When tetragonal LiBSe2 (I-42d, #122) is calculated with r²SCAN, the modulus of elasticity in shear is 32 GPa and the elastic modulus (E) is 81 GPa. We ran GGA-PBE on tetragonal Sm2Pt2Ag (P4/mbm, #127) and found that its theoretical density is 11.58 g cm⁻³, its energy above the lowest-energy combination of other phases is 23 meV atom⁻¹ and its N(EF) is 0.59 per eV per atom. When half-Heusler HfPtSn is calculated with GGA-PBE, the magnetic moment is 0.00 μB/atom. Experimentally, V2O5 (Pmmn) has a smallest direct gap of 2.3 eV (powder, diffuse reflectance). When orthorhombic V2O5 (Pnma, #62) is calculated with r²SCAN+rVV10, the computed minimum direct band gap is 2.45 eV. We ran r²SCAN on orthorhombic NaMnVO4 (Cmcm, #63) and found that its lower of the donor d fraction at the top of the valence band and the acceptor d fraction at the bottom of the conduction band is 60 %. When monoclinic CsLiCd3O4 (Cm, #8) (gap: HSE06, wavelength: 450, thickness: 500) is calculated with r²SCAN, the computed Kane energy EP of the lowest direct interband transition is 0.09 eV. When orthorhombic AgCuZr2F11 (Cmmm, #65) is calculated with r²SCAN, the maximum local moment m_max is 0.70 Bohr magnetons, the saturation magnetisation μ_0M_s is 0.00 T and the energy gain of the FM state over the most stable alternative spin configuration is -2 meV per magnetic atom. When TiAuSn (F-43m) is calculated with r²SCAN, the computed band gap is 0.00 eV.